Simulation summary

Q: What does HSE06 give for a neutral Va_Ni center in CrNiGe (space group Cmcm) (24-site supercell)?
A: The density of states within about 0.4 eV of the Fermi level is 0.292 states/eV per atom, the net spin moment of the cell is 0.000 μB and the largest spin moment on one atom is 3.430 μB.

Task: estimate the PBEsol result for Hg2Zn2STe3 (space group Cm).
Answer: calculated band gap 0.00 eV

Task: estimate the PBEsol+DMFT result for a neutral Mg vacancy (site 1 of 3) in Mg6CrMnO8 (space group P4/mmm) (32-atom cell).
Answer: largest lasting moment of a d shell in the paramagnet 4.798 μB and largest instantaneous moment of a d shell 4.818 μB

Task: estimate the HISS result for VSnSe4 (space group P-1).
Answer: density of states within about 0.4 eV of the Fermi level 0.394 states/eV per atom, spin polarisation near the Fermi level 43.84 % and largest spin moment on one atom 1.922 μB

Task: estimate the r2SCAN+D3(BJ) result for Nb10Se3O (space group Amm2) (remark: doubtful: the cell and its end members may not have kept one structure).
Answer: energy of mixing from Nb5O2 and Nb5Se2 in the I4/mmm structure 62.62 meV/atom

Task: estimate the r2SCAN+SOC result for a Cs2KI3(11-20) slab (space group P-3m1) (5.2 Å thin film) (remark: doubtful: it includes the strain energy of another functional's geometry).
Answer: surface energy 0.15 J/m²

Q: What does PBEsol give for a Hf2Ti2C3N(11-20) slab (space group R-3m) (6.3 Å thin film)?
A: The work function is 3.39 eV.

Q: What does HSE06 give for the (100) surface of HfTi2N2 (space group Immm) (6.2 Å film)?
A: The work function is 3.08 eV.

Task: estimate the PBEsol+D3(BJ) result for alpha-PbO2 (space group Pbcn).
Answer: volume 13.4 Å³ per atom
When PbO2 (Pbcn) is measured, the volume is 13.49 Å³/atom (diffraction).

Q: What does HSE06 give for Mn substituting for Mg (7-fold site) in Ba2Mg6Sn3 (space group P31m) (1 in 18)?
A: The density of states within about 0.4 eV of the Fermi level is 0.298 states/eV per atom, the spin polarisation near the Fermi level is -1.45 %, the net spin moment of the cell is 4.242 μB and the largest spin moment on one atom is 4.691 μB.

Q: What does MACE-MPA-0 (machine-learned potential) give for a neutral Co_Fe center (next to 2 Co, 6 Fe, 2 Mn and 2 Pt) in MnFe3Co3Pt (space group P4mm) (supercell size: 32 atoms, reference: pure elements) (remark: not the ground state)?
A: The defect formation energy is -0.12 eV.

Q: What does HSE06 give for CeRhP (space group I41md)?
A: The volume is 18.6 Å³ per atom.

Task: estimate the HSE06 result for a neutral Ag_Pd center in CaPd2Ag4 (space group I4/mmm) (supercell size: 28 atoms, reference: pure elements) (remark: doubtful: it includes the strain energy of another functional's geometry).
Answer: defect formation energy 0.45 eV

Task: estimate the PET-OMat-S (machine-learned potential) result for Lu2Sc2HfN4 (space group Cm).
Answer: volume 13.8 Å³ per atom

Q: What does MEAM (force field) give for a Nb2Fe(100) slab (space group I4/mcm) (12.0 Å thin film)?
A: The surface energy is 1.99 J/m².

Task: estimate the r2SCAN result for Rb2Te5 (space group C2/m).
Answer: calculated smallest direct gap 0.846 eV

Q: What does SCAN+rVV10 give for VSn (space group P6/mmm) (remark: doubtful: it includes the strain energy of another functional's geometry)?
A: The energy of formation is -0.13 eV per atom.

Task: estimate the HSE06 result for a Sr_Y center in LaYAgZn (space group P4mm) (site fraction 1/8).
Answer: density of states within about 0.4 eV of the Fermi level 0.700 states/eV per atom

Task: estimate the HSE06 result for a Ti3Cu4Si2(10-10) slab (space group P-62m) (5.2 Å thin film).
Answer: work function 3.64 eV

Q: What does HSE06 give for InAl2As2Sb (space group P3m1)?
A: The calculated gap between filled and empty levels is 0.095 eV.

Task: estimate the PBEsol result for a Tl_In center (next to 10 In and 2 Y) in YIn7 (space group Fm-3m) (site fraction 1/28).
Answer: substitution energy 0.15 eV

Q: What does OFR2 give for LaScPd6 (space group P4/mmm)?
A: The density of states within about 0.4 eV of the Fermi level is 0.525 states/eV per atom.

Task: estimate the r2SCAN result for a Ca4AuSnN2(110) slab (space group Amm2) (5.7 Å thin film).
Answer: ionization potential 2.70 eV

Q: What does PET-OMat-S (machine-learned potential) give for a neutral Va_Sn center (site 2 of 2) in GeSiCSn (space group Pm) (supercell size: 32 atoms, reference: pure elements)?
A: The defect formation energy is 0.00 eV.

Task: estimate the PET-MAD-S 1.6 (machine-learned potential) result for LaLu5N6 (space group C2/m).
Answer: bulk modulus 155 GPa

Q: What does PET-OMat-S (machine-learned potential) give for a neutral C interstitial in NaBa3Ru2O9 (space group P-3m1) (30-atom cell, from the pure elements)?
A: The defect formation energy is 0.75 eV.

Q: What does HSE12 give for a BaYPt2(110) slab (space group P4/mmm) (7.5 Å thin film) (remark: doubtful)?
A: The density of states within about 0.2 eV of the Fermi level is 0.320 states/eV per atom.

Task: estimate the HSE06 result for a neutral Va_Pd center (site 4 of 5) in NbPd14Al (space group P4/mmm) (supercell size: 32 atoms, reference: pure elements) (remark: doubtful: it includes the strain energy of another functional's geometry).
Answer: defect formation energy 1.19 eV

Task: estimate the r2SCAN+SOC result for a Ti5AlPb2(101) slab (space group I4/mcm) (11.6 Å thin film).
Answer: work function 3.85 eV

Q: What does r2SCAN+rVV10 give for a neutral Va_Se center (site 7 of 8) in TiSn2PtSe8 (space group P3m1) (supercell size: 36 atoms, reference: pure elements)?
A: The defect formation energy is 1.53 eV.

Task: estimate the HISS result for a neutral Va_Al center in V5Al2C3 (space group R-3m) (40-site supercell).
Answer: density of states within about 0.4 eV of the Fermi level 0.401 states/eV per atom

Q: What does SOGGA give for a (100) film of ScFeSi (about 10 Å thick (on the ordered crystal's own axes))?
A: The calculated band gap is 0.00 eV.